Computed values

Crystal; Symmetry; Case; Functional; Remark; Result; expt.
Ti3Pd5; P4/mmm; +1.6% biaxial strain in the (110) plane, other dimensions held; PET-MAD-S 1.6 (machine-learned potential); -; "energy difference ΔE with respect to the unstrained lattice 8.682 meV atom⁻¹; direction-averaged in-plane stress σip (positive for tension) 5.413 GPa"; -
Ta₂NbSe₆H₃; #8; -; SevenNet-0+D3(BJ) (machine-learned potential); -; average volume per atom 18.2 Å^3/atom; -
Sn2PtS3Te3; P3m1; -; HSE12s; -; electronic DOS in a window of about ±0.2 eV centered on the Fermi energy 0.143 states/eV per atom; -
GeB; #45; -; LDA; -; average volume per atom 12.6 Å^3/atom; -
CdHg₃SSe₃; #6; -; r²SCAN; -; "calculated density 7.161 g cm⁻³; average nearest-neighbor distance 2.614 Å; a 7.057 Å; cell length b 4.316 Å; length of lattice vector c 7.486 Å; β (conventional cell) 90.03 °"; -
Sn₂SeS₃; #166; +2.4% equibiaxial strain in (0001), other strain components zero; GGA-PBEsol; -; "energy difference ΔE with respect to the unstrained lattice 7.841 meV atom⁻¹; direction-averaged in-plane stress σip (positive for tension) 2.078 GPa"; -
NaGaIn₂Cl₆; #148; -; DD-PBE0; -; theoretical lowest direct band-gap energy E_dir 4.912 eV; -
TiPtAl₂; #123; -; PET-OMAD-S (machine-learned potential); without LO-TO splitting; maximum zone-center phonon frequency (no LO-TO splitting) 389 1/cm; -
delafossite LaCuO₂; -; (0001) plane strained biaxially by +1.2%; HSE; -; "theoretical lowest direct band-gap energy E_dir 3.911 eV; energy difference ΔE with respect to the unstrained lattice 2.877 meV atom⁻¹; direction-averaged in-plane stress σip (positive for tension) 2.094 GPa"; -
ZrNiCuIn; #216; -; r²SCAN; -; lowest zone-center optical phonon frequency (negative if imaginary) 120.4 1/cm; -
NaAsS₂; #15; -; PET-MAD-S 1.6 (machine-learned potential); -; bulk elastic modulus 25 GPa; -
kotulskite (PdTe); P63/mmc; +1% biaxial strain in the (0001) plane; LDA; -; average volume per atom 20.6 Å^3/atom; unstrained PdTe (P63/mmc): volume = 21.17 Å³/atom (diffraction)
MgZnGeO₄; #74; -; r²SCAN+D3(BJ)-ATM; -; static dielectric constant 9.9; -
AuCu₂Zn; #47; -; GGA-PBEsol; -; electron-phonon resistivity at 300 K 4.7 μΩ-cm; -
HgTl₂PbCl₄; #12; -; TASK; -; theoretical energy gap 3.44 eV; -
SbAlO₂S; #99; -; MACE-MPA-0 (machine-learned potential); without LO-TO splitting; maximum zone-center phonon frequency (no LO-TO splitting) 513 1/cm; -